LDA predicts that Cs₂HgS₂ (Pbam) (+2.4% biaxial strain in the (010) plane) has a mean atomic volume of 33.3 Å³/atom.
PET-OMat-S (machine-learned potential) gives NbWB4 (P-6m2) a mean atomic volume of 9.6 Å³/atom.
GGA-PBEsol predicts that Cd3InGaO6 (R3m) has a mean atomic volume of 14.4 Å³/atom.
GGA-PBEsol gives ordered Cd₀.₅Zn₀.₅S (P3m1) (at 6 GPa) a mean atomic volume of 20.3 Å³/atom.
Stillinger-Weber (force field) gives Cd₃HgZn₂S₆ (Cm) (+1.2% uniaxial strain along [100]) a mean atomic volume of 23.2 Å³/atom.
GGA-PBEsol predicts that A15 Nb₃Al has a mean atomic volume of 17.0 Å³/atom.
LDA predicts that AlBN₂ (Pm) (+1.2% biaxial strain in the (001) plane) has a mean atomic volume of 9.2 Å³/atom.
GGA-PBE predicts that TaInS₂ (P6₃/mmc) has a mean atomic volume of 21.6 Å³/atom.
GGA-PBEsol predicts that CaIn₂ (P6₃/mmc) (+1% biaxial strain in the (10-10) plane) has a mean atomic volume of 26.6 Å³/atom.
GGA-PBE predicts that RbGaCuN2 (P-4m2) (+1% uniaxial strain along [001]) has a mean atomic volume of 18.4 Å³/atom.
Experiment gives unstrained NaHSeO4 (P21/c) a volume of 13.01 Å³/atom (diffraction). SevenNet-0+D3(BJ) (machine-learned potential) gives NaHSeO4 (P21/c) (+2.4% uniaxial strain along [001]) a mean atomic volume of 13.2 Å³/atom.
GGA-PBE gives Ti₃Co₃Ge₂Si (P6̄) a mean atomic volume of 13.5 Å³/atom.
r²SCAN predicts that Pb₃Hg₂Se₅ (C2/m) has a mean atomic volume of 27.1 Å³/atom.
CHGNet 0.3.0+D3(BJ) (machine-learned potential) gives CdGa₂SnO₆ (P3̄m1) (+1% biaxial strain in the (0001) plane) a mean atomic volume of 12.3 Å³/atom.
PBE+D3(BJ) gives WNbS2Te2 (P3m1) a mean atomic volume of 21.2 Å³/atom.
GGA-PBE gives L10 NiCu a mean atomic volume of 11.4 Å³/atom.
GGA-PBEsol gives TaVH (Cm) (+1.5% biaxial strain in the (001) plane) a mean atomic volume of 11.1 Å³/atom.
GGA-PBE predicts that Zn₂GeSiN₄ (Pc) (+0.5% biaxial strain in the (100) plane) has a mean atomic volume of 11.2 Å³/atom.
PBE+U gives NaVGe₃O₈ (P1̄) a mean atomic volume of 14.9 Å³/atom.
SevenNet-l3i5 (machine-learned potential) gives ordered Hf₀.₂₅Zr₀.₇₅O₂ (P1) a mean atomic volume of 12.1 Å³/atom.
GGA-PBEsol gives Fe₃PtB₄ (Imm2) a mean atomic volume of 8.5 Å³/atom.
PET-OMat-S (machine-learned potential) gives Zr2Ti3N5 (Immm) a mean atomic volume of 10.7 Å³/atom.
Experiment gives unstrained CdAs2O6 (P-31m) a volume of 10.91 Å³/atom (293 K, diffraction). GGA-PBEsol predicts that CdAs₂O₆ (P3̄1m) (+1% biaxial strain in the (0001) plane) has a mean atomic volume of 11.3 Å³/atom.
r²SCAN gives Sn5SbAs6 (Cm) a mean atomic volume of 26.1 Å³/atom.
When unstrained SiO2 (P63/mmc) is measured, the volume is 15.23 Å³/atom (diffraction). PET-MAD-S 1.6 (machine-learned potential) gives high tridymite (SiO₂) (+1.6% biaxial strain in the (10-10) plane) a mean atomic volume of 17.2 Å³/atom.
GGA-PBEsol predicts that Mg₃CdN₂I₂ (Cmm2) (+2.4% uniaxial strain along [010]) has a mean atomic volume of 22.3 Å³/atom.
In the lab, GdPd3 (Pm-3m) shows a volume of 16.98 Å³/atom (diffraction). GGA-PBEsol predicts that GdPd3 (Pm-3m) has a mean atomic volume of 16.9 Å³/atom.
GGA-PBEsol predicts that RbKCu2O4 (Amm2) (+0.8% biaxial strain in the (001) plane) has a mean atomic volume of 18.6 Å³/atom.
GFN1-xTB (tight binding) gives ordered Sn₀.₅Ge₀.₅ (F4̄3m) a mean atomic volume of 28.3 Å³/atom.
Stillinger-Weber (force field) gives Hg4Te3Se (P-43m) a mean atomic volume of 32.2 Å³/atom.
Experimentally, Ba2CaOsO6 (Fm-3m) at ambient pressure has a volume of 14.60 Å³/atom (diffraction). MACE-MPA-0 (machine-learned potential) gives Ba2CaOsO6 (Fm-3m) (at 3 GPa) a mean atomic volume of 14.8 Å³/atom.
In the lab, unstrained CsPbBr3 (Pm-3m) shows a volume of 40.45 Å³/atom (diffraction). PW91 predicts that cubic CsPbBr₃ (+1.6% uniaxial strain along [111]) has a mean atomic volume of 43.3 Å³/atom.